{"compound": "Cd₂Sb₂Sr", "space_group": "P3̄m1, trigonal", "system": "(112̄0) surface, 9.4 Å film", "method": "r2SCAN", "E_vac − E_CBM [eV]": 3.12}
{"compound": "CaMgO4", "space_group": "P21/c", "system": "(001) surface, 5.2 Å film", "method": "PBEsol", "E_vac − E_CBM [eV]": 1.54}
{"compound": "orthorhombic germanium monoselenide", "system": "2D sheet, 1 layer", "method": "r2SCAN", "E_vac − E_CBM [eV]": 3.32, "measured": "GeSe (Pnma): electron affinity = 4.27 eV (ionisation energy less the band gap)"}
{"compound": "thortveitite-type yttrium pyrosilicate", "system": "(110) surface, 16.1 Å film", "method": "PBEsol", "E_vac − E_CBM [eV]": 2.09}
{"compound": "Cd₃SeTe₂", "space_group": "Imm2, orthorhombic", "system": "(010) surface, 6.7 Å film", "method": "HSE06@PBE", "E_vac − E_CBM [eV]": 3.70}
{"compound": "ordered K₀.₅Na₀.₅H", "space_group": "P4/mmm, tetragonal", "system": "(110) surface, 10.3 Å film", "method": "optB88-vdW", "E_vac − E_CBM [eV]": 0.86}
{"compound": "Cl₂Li₅N", "space_group": "R3̄m, rhombohedral", "system": "(112̄0) surface, 9.0 Å film", "method": "r2SCAN", "E_vac − E_CBM [eV]": 1.54}
{"compound": "BaTe", "system": "(110) film, about 10 Å thick, with Pb for the outermost Ba", "method": "WC", "E_vac − E_CBM [eV]": 4.51}
{"compound": "Al4N3P", "space_group": "P3m1", "system": "(11-20) surface, 4.9 Å film", "method": "r2SCAN", "E_vac − E_CBM [eV]": 3.37}
{"compound": "CuPt-ordered Ga2AsSb", "space_group": "R3m", "system": "(11-20) surface, 8.3 Å film", "method": "PBE", "E_vac − E_CBM [eV]": 3.74}
{"compound": "Hf₂S₃Se₃Ti", "space_group": "Cm, monoclinic", "system": "2D sheet, 2 layers", "method": "r2SCAN+D3(BJ)", "E_vac − E_CBM [eV]": 5.44}
{"compound": "beta-gallium(III) oxide", "system": "(100) surface, 11.9 Å film", "method": "PBEsol", "E_vac − E_CBM [eV]": 4.88, "measured": "electron affinity = 4 eV (single crystal, (100) face, photoemission spectroscopy)"}